DFT results

r2SCAN predicts that Na2InBiBr6 in R3 has a calculated E_g^dir of 2.602 eV.
HISS gives C10H6As4S4 in Fmmm a calculated E_g^dir of 0.693 eV.
Measurements on unstrained BaMgF4 (Cmc21) find an optical gap of 9.5 eV (absorption onset from transmission and excitation spectra). HSE06 gives barium magnesium tetrafluoride in Cmcm (+2% uniaxial strain along [010]) a calculated E_g^dir of 9.152 eV, an E_strain of 0.890 meV per atom and a longitudinal stress in uniaxial tension (+) or compression (−) of 1.241 GPa.
Measurements on unstrained ZnS (sphalerite, F-43m) find a band gap of 3.54 eV (298 K). SCAN0 predicts that zinc monosulfide in P3m1 (-2.4% biaxial strain in the (11-20) plane) has a calculated E_g^dir of 4.403 eV.
MN12-SX predicts that CTe2 in P42/mnm (at 4 GPa) has a calculated E_g^dir of 1.472 eV.
SG4 predicts that beta-tellurium(VI) oxide (-2.4% uniaxial strain along [0001]) has a calculated E_g^dir of 1.508 eV.
PBEsol predicts that Be2CdSe3 in Cc (on the lattice of Be2ZnSe3) has a calculated E_g^dir of 2.545 eV.
HSE06 predicts that Al8C2S7O in Cm (-1.5% biaxial strain in the (010) plane) has a calculated E_g^dir of 3.195 eV, an E_strain of 3.123 meV per atom and a mean in-plane normal stress in the tension-positive convention of -1.747 GPa.
PBEsol gives KAgGe2H6 in Pm a calculated E_g^dir of 2.387 eV.
TPSSh predicts that GeAsSe in Pnna has a calculated E_g^dir of 2.341 eV.
As measured, FeSi (P213) at ambient pressure has a smallest direct gap of 0.08 eV (single crystal, 4.2 K, infrared reflectivity and THz spectroscopy). GW (G0W0@PBE) predicts that ε-iron monosilicide (at 8 GPa) has a calculated E_g^dir of 0.290 eV.
MN15 gives Te2SeSO8 in Cm (+1% uniaxial strain along [010]) a calculated E_g^dir of 6.128 eV.
Measurements on ZrSe2 (P-3m1) at ambient pressure find a smallest direct gap of 1.61 eV. HISS predicts that 1T-zirconium(IV) selenide in P-3m1 (at 0.5 GPa) has a calculated E_g^dir of 2.108 eV.
PBE0 gives Ba5BiAsO2 in Cm a calculated E_g^dir of 2.349 eV.
r2SCAN+D3(BJ)-ATM gives C6H2B2Cl2O4 in P-1 a calculated E_g^dir of 3.811 eV.
RS-DDH gives PbB2S4 in I422 (on the lattice of PbB2Se4) a calculated E_g^dir of 3.210 eV.
HSE06 gives In7GaP2As6 in Pmm2 (+1% biaxial strain in the (001) plane) a calculated E_g^dir of 0.568 eV.
GW (G0W0@PBEsol) predicts that Na3NbO8 in I-42m has a calculated E_g^dir of 5.568 eV.
Experimentally, Ga2S3 (Cc) at ambient pressure has a band gap of 3.2 eV. HSE06+D3(BJ) gives digallium trisulfide in R-3m (at 4.5 GPa) a calculated E_g^dir of 1.331 eV.
HSE06 gives Cs2InF5 in P4/mmm a calculated E_g^dir of 7.043 eV.
evGW0@PBEsol predicts that Ge2SnSiO8 in Pmmm (+2% uniaxial strain along [001], other dimensions held) has a calculated E_g^dir of 3.829 eV.
rVV10 predicts that C7H5BrS2 in P21 has a calculated E_g^dir of 1.370 eV.
CAM-B3LYP gives Sb7O5F11 in C2 (at 7.5 GPa) a calculated E_g^dir of 7.979 eV.
HSE06+D3 predicts that C7H8O2Te in P-1 (+1.5% uniaxial strain along [010], other dimensions held) (remark: doubtful: a control may not isolate what it is meant to, or may not be quite as described) has a calculated E_g^dir of 3.026 eV, an E_strain of 0.012 meV per atom and a longitudinal stress in uniaxial tension (+) or compression (−) of 0.305 GPa.
rVV10 predicts that SnPbCd2Br4I4 in P-1 (+0.75% biaxial strain in the (100) plane) has a calculated E_g^dir of 2.214 eV.
HSE06 gives Sn3Br4I2 in P-3m1 a calculated E_g^dir of 2.624 eV.
HSE06+D3(BJ) predicts that Hf4ZrTiS2Se10 in P1 (+2% biaxial strain in the (001) plane) has a calculated E_g^dir of 1.102 eV.
optB88-vdW predicts that BeAs2 in C2/c (at 16 GPa) has a calculated E_g^dir of 0.406 eV.
HSE06 gives Ca3Ga2O6 in I4/mmm (+2% uniaxial strain along [100]) a calculated E_g^dir of 4.038 eV and a median optical excitation energy of 10.33 eV.
HSE06 gives BeCd3Se2Te2 in Pmm2 (on the lattice of BeZn3Se2Te2) a calculated E_g^dir of 2.118 eV.
PBEsol gives CdHgGe2P3As in P1 a calculated E_g^dir of 0.149 eV.
r2SCAN gives MgCdZn2Te4 in P3m1 a calculated E_g^dir of 1.631 eV.